Calculated properties

SnGaMn [I4mm, no. 107] by MACE-MPA-0 (machine-learned potential) (remark: not the ground state; doubtful: it relaxed to a cell whose proportions differ from the given one's by over 8%) → volume 19 Å³ per atom
GaNi6Ta [P-6m2, no. 187] by PET-OMat-S (machine-learned potential) → elastic constant C44 57.79 GPa, Poisson's ratio (Hill average) 0.335, longitudinal speed of sound in a polycrystal 5.321 km/s, transverse speed of sound in a polycrystal 2.653 km/s, elastic Debye temperature 388.4 K
W3PN2 [R32, no. 155] by DFT-LDA → density of states within about 0.4 eV of the Fermi level 0.542 states/eV per atom
ordered Hf0.5Zr1.5SnN [P3m1, no. 156] by HISS → theoretical band gap 0.0 eV
Pd2P4S11O [P2] by r²SCAN → volume 22 Å³ per atom
Cu2NiSc3 [Cmmm, no. 65], biaxial ε_∥ = -3%, (001) plane by r²SCAN → lattice constant a 4.406 Å, lattice constant b 13.16 Å, lattice constant c 3.312 Å, density 5.543 g/cm³, mean distance to the nearest neighbour 2.726 Å, shortest distance from Cu to its first shell of neighbours 2.741 Å
Sc2ZrGaC [P4/mmm] by WC → density of states within about 0.2 eV of the Fermi level 0.394 states/eV per atom
ZnCsSbCl6 [P312, no. 149] by GGA-PBEsol → elastic constant C33 18.02 GPa, elastic constant C44 6.03 GPa, Poisson's ratio (Hill average) 0.356, longitudinal speed of sound in a polycrystal 2.793 km/s, transverse speed of sound in a polycrystal 1.322 km/s, elastic Debye temperature 138.5 K
Sc3Sb2S [P-3m1, no. 164] by MACE-MPA-0 (machine-learned potential) → volume 23 Å³ per atom
InP [P63/mmc, no. 194], pressure: 2 GPa by mBEEF → volume 20 Å³ per atom [measured: InP (F-43m) at ambient pressure: volume = 25.03 Å³/atom (diffraction)]
chalcopyrite AgGaSe2 [I-42d] by B3LYP → theoretical band gap 1.5 eV [measured: band gap = 1.83 eV]
PdZrSi [F-43m, no. 216] by GGA-PBEsol → theoretical smallest direct gap 1.193 eV